With r²SCAN, we obtain for Zr6AlSn intermetallic in P-6m2, no. 187 an ε2^inter(0.5 eV) of 80, an ε2^inter(0.75 eV) of 58, an ε2^inter(1 eV) of 52, an ε2^inter(1.25 eV) of 39, an ε2^inter(1.5 eV) of 27 and an ε2^inter(2 eV) of 22.
With r²SCAN, we obtain for Li4AlNbO6 in C2 an E_hull of 33 meV per atom, a cohesive energy per atom of 5.49 eV atom⁻¹ and a crystallographic density Dx of 3.82 g/cc.
With r²SCAN, we obtain for MgMo2Ir3 intermetallic in P4/mmm, no. 123 a bulk modulus B of 239 GPa.
With r2SCAN+rVV10, we obtain for the rubidium thallium bromide Rb2Tl2Br5 in Ima2, no. 46 a Vzz(Rb) of -1.05 ×10²¹ V/m², a η of the EFG at Rb of 0.61, a magnitude of e²qQ/h at the Rb site of 3.39 MHz and a highest Rb NQR frequency of 1.80 MHz.
With r²SCAN, we obtain for the barium strontium palladium silicide BaSrPdSi3 in Fmmm, no. 69 a Vzz(Ba) of -7.33 ×10²¹ V/m², a η of the EFG at Ba of 0.06, a magnitude of e²qQ/h at the Ba site of 41.8 MHz, a highest Ba NQR frequency of 20.9 MHz, a Vzz(Sr) of -3.88 ×10²¹ V/m² and a η of the EFG at Sr of 0.06.
With r2SCAN+rVV10, we obtain for C4H8N2O3 in P2_1, no. 4 an E_hull of 95 meV per atom, a cohesive energy per atom of 4.55 eV atom⁻¹ and a crystallographic density Dx of 1.66 g/cc.
Calculations on the silver zirconium fluoride Ag3ZrF8 in Pm-3m, no. 221 with r²SCAN yield an unscreened Drude ħω_p of 0.90 eV, a lowest plasmon energy ħω_pl of 0.81 eV, a photon-energy span of the clear window above the plasmon of 2.13 eV, a solar absorptance αs (opaque) of 91 %, a fraction of daylight transmitted by a 10-nm-thick film of 98 % and a ⟨ε2^inter⟩ (800–2500 nm) of 0.43.
Calculations on the lead iron iridium oxide Pb2FeIrO8 in Cmmm, no. 65 with r²SCAN yield a minimum Ir–O interatomic distance of 1.92 Å, a minimum Fe–O interatomic distance of 1.93 Å and a minimum Pb–O interatomic distance of 2.15 Å.
Calculations on Fe2AsTe3 in Pm with r²SCAN yield an average Bader charge of Fe of 0.34 e, an average Bader charge of As of -0.29 e and an average Bader charge of Te of -0.13 e.
Calculations on delta-Ni2Al3 with r²SCAN yield a shear modulus G of 100 GPa, a tensile modulus of 245 GPa, a Poisson coefficient of 0.22, a crystallographic density Dx of 4.87 g/cc, a bulk modulus B of 146 GPa and a universal anisotropic index of 0.05. In experiments on it, the Young's modulus is 229 GPa (nanoindentation) and the density is 4.787 g/cm³ (X-ray).
Calculations on BaAgSbSe3 in P21/m with r2SCAN+rVV10 yield a minimum Ag–Se interatomic distance of 2.74 Å, a minimum Sb–Se interatomic distance of 2.76 Å and a minimum Ba–Se interatomic distance of 3.27 Å.
With r²SCAN, we obtain for LaNiPtGa2 in P4/nmm a hyperbolic window width of 0.00 eV and a ⟨ε2^inter⟩ (800–2500 nm) of 40.
Calculations on ZrCo4Sn6 intermetallic in I-42m, no. 121 with r²SCAN yield an absolute local spin moment on Co including SOC of 0.27 μ_B and a net spin moment with SOC of 0.91 μB per formula unit.
With r2SCAN+U, we obtain for the lutetium titanium fluoride LuTiF6 in Immm, no. 71 a DOS effective mass md* of the conduction band of 4.5 m0, a conduction band effective density of states Nc at 300 K of 2.4e+20 cm^-3, a gap to the next-higher conduction band in the same spin channel of 0.00 eV, an E_CBM(opposite spin) − E_CBM of 0.64 eV, an effective mass of holes of 15 m0 and a mh* (DOS) of 9.4 m0.
With r2SCAN+rVV10, we obtain for La4BiPSe2 in P2/m, no. 10 an unscreened Drude ħω_p of 3.43 eV, a minimum unscreened plasma energy over polarizations of 3.16 eV, a lowest plasmon energy ħω_pl of 1.37 eV, a photon-energy span of the clear window above the plasmon of 0.26 eV, a solar absorptance αs (opaque) of 63 % and a fraction of daylight transmitted by a 10-nm-thick film of 55 %.
With r²SCAN, we obtain for FeNiPt2 intermetallic in I4/mmm, no. 139 an ε2^inter(0.5 eV) of 54, an ε2^inter(0.75 eV) of 33, an ε2^inter(1 eV) of 22, an ε2^inter(1.25 eV) of 28, an ε2^inter(1.5 eV) of 31 and an ε2^inter(2 eV) of 36.
Calculations on Pt8SiB2 in C2/m with r²SCAN yield an unscreened Drude ħω_p of 5.10 eV, a minimum unscreened plasma energy over polarizations of 4.36 eV, a lowest plasmon energy ħω_pl of 19.59 eV, a −ε′/ε″ (633 nm) of 0.09, a solar absorptance αs (opaque) of 35 % and a fraction of daylight transmitted by a 10-nm-thick film of 21 %.
With r²SCAN, we obtain for Pd8Ge2Te in C2/m, no. 12 a volume-normalized absorption cross section of a small nanosphere in water (400–700 nm) of 19 μm²/μm³ and a volume-normalized absorption cross section of a small nanosphere in water (700–1350 nm) of 5.8 μm²/μm³.
Calculations on V2Ru intermetallic in I4/mmm, no. 139 with r²SCAN yield a reflectance at a wavelength of 450 nm of 62 %, a reflectance at a wavelength of 550 nm of 61 %, a reflectance at a wavelength of 633 nm of 59 % and a reflectance at a wavelength of 650 nm of 59 %.
Calculations on TlSr2Nb3O10 in P4/mmm with HSE yield a calculated minimum vertical gap between the valence and conduction bands of 3.29 eV, a calculated band gap in the presence of spin-orbit coupling of 2.78 eV and a calculated minimum direct band gap with spin-orbit coupling of 3.28 eV.
Calculations on VPd6Pt2 intermetallic in Fmmm, no. 69 with r²SCAN yield a bulk modulus B of 211 GPa.
Calculations on Ta3Rh intermetallic in Pm-3n, no. 223 with r²SCAN yield a C11 of 477 GPa, a C12 of 118 GPa and a C44 of 88.9 GPa.
Calculations on Ca2Mn2O2SeS in Cm with r²SCAN yield a separation of the two highest valence bands in the VBM spin channel of 0.13 eV.
With r2SCAN+U, we obtain for the magnesium indium tungsten oxide MgIn6WO12 in P-1, no. 2 an electron effective mass at 15° from [110] of 0.29 m0 and a me* perpendicular to that axis of 0.27 m0.